In the lab, Mg3P2 (Pn-3m) shows a volume of 20.75 Å³/atom (diffraction). We ran DFT (LDA) on Mg3P2 in Pn-3m and found that its volume is 21.3 Å³/atom.